Calculated properties

rev-vdW-DF2 predicts that Mo2VTe6 (C2/m) has a net spin moment of 0.18 μB/atom.
In experiments on MnB2 (P6/mmm), the saturation moment per atom is 0.0633 μB (AlB2 type). TPSS predicts that AlB2-type MnB2 (remark: not the ground state) has a net spin moment of 0.59 μB/atom.
vdW-DF-C09 predicts that tetragonal CuFeBi (P4/nmm) (+1.6% strain along the [001] axis, no transverse cell relaxation) has a net spin moment of 0.81 μB/atom.
TM gives Zn3FeS4 (I-42m) a net spin moment of 0.50 μB/atom.
DFT-PBEsol predicts that hexagonal Ni2Si (P6_3/mmc) (in the Pt2Si lattice) has a net spin moment of 0.00 μB/atom.
DFT-r2SCAN predicts that monoclinic Fe2Co7Pt3 (Cm) has a net spin moment of 1.64 μB/atom.
DFT-PBEsol predicts that monoclinic Hf2TiTaO8 (C2/m) has a net spin moment of 0.08 μB/atom.
optB86b-vdW+SOC gives tetragonal VCo6Ge (P4/mmm) (-1.5% biaxial strain parallel to (001)) a net spin moment of 0.54 μB/atom.
DFT (LDA) gives Mn2AgSnTe4 (I-42m) (on the lattice of Mn2AgSnSe4) a net spin moment of 0.00 μB/atom.
DFT-r2SCAN predicts that AlCoAg14 (Cmmm) has a net spin moment of 0.13 μB/atom.
SCAN+rVV10 gives corundum-type V2O3 (R-3c) (at 9 GPa) a net spin moment of 0.80 μB/atom.
TM gives tetragonal Co2Al3 (I4/mmm) a net spin moment of 0.22 μB/atom.
BLYP predicts that InNi4 (Immm) (spins ferromagnetic) has a net spin moment of 0.24 μB/atom.
TM predicts that MnAl (Pm-3m) (+0.75% uniaxial strain along [111]) has a net spin moment of 0.95 μB/atom.
DFT-HSE06 predicts that trigonal Co3Pt4Cu5 (P3m1) (uniaxial [11-20] strain of -0.75%) has a net spin moment of 0.56 μB/atom.
mTASK predicts that orthorhombic TaCo6Ti5 (Cmmm) (10 GPa) (remark: doubtful) has a net spin moment of 0.53 μB/atom.
HISS predicts that rhombohedral MgVO3 (R-3) (spins antiparallel between neighbouring (10-10) planes) has a net spin moment of 0.00 μB/atom.
PBEsol+SOC gives tetragonal FePt6Ni (P4/mmm) a net spin moment of 0.58 μB/atom.
GAM predicts that Ni7Sn (Fm-3m) has a net spin moment of 0.37 μB/atom.
DFT-r2SCAN gives orthorhombic FeNi7B4 (Cmm2) (+3% [001]/[010] shear strain) a net spin moment of 0.23 μB/atom.
r²SCAN+D3(BJ) gives monoclinic VCdBr4 (C2/m) (120° spiral magnetic order) a net spin moment of 0.00 μB/atom.
DFT-PBEsol gives tetragonal La2MnZnAs2S2 (P-4m2) (+1% biaxial strain parallel to (100)) a net spin moment of 0.00 μB/atom.
DFT-PBEsol gives rhombohedral Fe4CoGa2 (R-3m) a net spin moment of 1.23 μB/atom.
BEEF-vdW gives Sc3Hf3MnTeSe (P-6) (spins alternating (10-10) planes) a net spin moment of 0.00 μB/atom.
In experiments on CuFeO2 (delafossite, rhombohedral, R-3m), the saturation moment per atom is 1.25 μB (powder, in a saturating field, 8 K, pulsed-field magnetization). WC predicts that CuFeO2 (P63/mmc) (spins parallel) has a net spin moment of 0.26 μB/atom.
PBE+U predicts that orthorhombic Co2SbAsO6 (Cmcm) has a net spin moment of 0.00 μB/atom.
PBEsol+U predicts that NdZnIn3 (I4mm) has a net spin moment of 0.64 μB/atom.
DFT-r2SCAN predicts that hexagonal Y3Ni2MnAl3 (P-62m) ((0001)-plane biaxial strain: -2.25%, cell clamped out of plane) has a net spin moment of 0.38 μB/atom.
HSE12s gives orthorhombic Co4RhNiAl6 (Imm2) (+1% strain along the [001] axis, no transverse cell relaxation) a net spin moment of 0.45 μB/atom.
DFT-HSE06 gives ScMn2 (Fd-3m) (on the lattice of ScOs2) a net spin moment of 2.04 μB/atom.
DFT-PBEsol predicts that NiGeF4 (C2/c) has a net spin moment of 0.33 μB/atom.
v2-sregTM gives MnB4 (Immm) (+3% shear strain between [001] and [100]) a net spin moment of 0.12 μB/atom.